InO3Sc (R32), (0001)-plane biaxial strain: +1% by PBE0 -> calculated smallest direct gap 5.309 eV
BaO6SrZr2 (Pmm2), -3% uniaxial deformation along [100], cell otherwise fixed by GLLB-SC -> calculated smallest direct gap 6.617 eV
GaIn2P3 (Imm2) by PBE -> calculated smallest direct gap 0.661 eV
HfLi2O6W (R3), constrained to the Li2TiWO6 lattice by HSEsol -> calculated smallest direct gap 4.585 eV
β-AlGaO3, +1.6% uniaxial deformation along [100] by PBEsol -> calculated smallest direct gap 3.438 eV; vs lab value: AlGaO3 (alloy, R-3c): band gap = 6.45 eV (film, XPS energy-loss onset)
O2Si (I4_1/amd) by HSE06@PBE -> calculated smallest direct gap 8.561 eV; vs lab value: O2Si (P42/mnm): optical gap = 8.75 eV (single crystal, 290 K, optical absorption threshold)
Al2BN4Sc (Pm) by mBJ -> calculated smallest direct gap 3.452 eV
2H-CSi (P6_3mc), -3% uniaxial deformation along [1-100], cell otherwise fixed by GLLB-SC -> calculated smallest direct gap 5.416 eV; vs lab value: unstrained CSi (3C, F-43m): smallest direct gap = 6.0 eV (298 K)
ordered Ge1.5Si1.5N4 (P-6), (0001)-plane biaxial strain: +3% by HSE06@PBE -> calculated smallest direct gap 3.956 eV
GaAlPSb (R3m), -1% biaxial strain in the (0001) plane by B3LYP -> calculated smallest direct gap 1.433 eV
HfO6Ti2 (P-3m1) by optB86b-vdW+U -> calculated smallest direct gap 2.231 eV
AlN6Sc2Y3 (P2/m) by rSCAN -> calculated smallest direct gap 0.628 eV
Al4C3 (R-3m) by LDA -> calculated smallest direct gap 2.410 eV
ordered Ge2.5Si0.5N4 (I-4) by PBE -> calculated smallest direct gap 2.582 eV
AlLaO3 (P3m1) by HSE06 -> calculated smallest direct gap 3.989 eV; vs lab value: AlLaO3 (perovskite, R-3c): band gap = 5.6 eV
Br4CdSn (C2/m), constrained to the CdSnCl4 lattice by GLLB-SC -> calculated smallest direct gap 3.720 eV
NbO4Y (P2/c), relaxed from the Pc structure by LDA -> calculated smallest direct gap 3.519 eV; vs lab value: NbO4Y (monoclinic fergusonite, C2/c): band gap = 4.55 eV (powder, UV-vis diffuse reflectance)
HgS3SeZn3 (P3m1) by HSE06 -> calculated smallest direct gap 1.794 eV
wurtzite AlN (P63mc), +1% biaxial strain in the (0001) plane by PBEsol -> calculated smallest direct gap 3.907 eV; vs lab value: unstrained AlN (2H, P63mc): band gap = 6.2 eV (300 K)
HILi6S2 (C2), (001)-plane biaxial strain: +1.5% by PBEsol+D3 -> calculated smallest direct gap 3.591 eV
wurtzite BP (P6_3mc) by RPBE -> calculated smallest direct gap 2.768 eV; vs lab value: BP (F-43m): smallest direct gap = 4.25 eV (film, photo- and electroreflectance)
columbite O2Ti, -1% uniaxial deformation along [001] by GFN1-xTB (tight binding) -> calculated smallest direct gap 2.047 eV; vs lab value: unstrained O2Ti (anatase, I41/amd): smallest direct gap = 3.5 eV
ordered Zr0.5Hf0.5O2 (P-4m2) by PBEsol0 -> calculated smallest direct gap 6.792 eV
GeZrTi2O8 (I-4m2), on the lattice of HfZrTi2O8 by r2SCAN -> calculated smallest direct gap 1.412 eV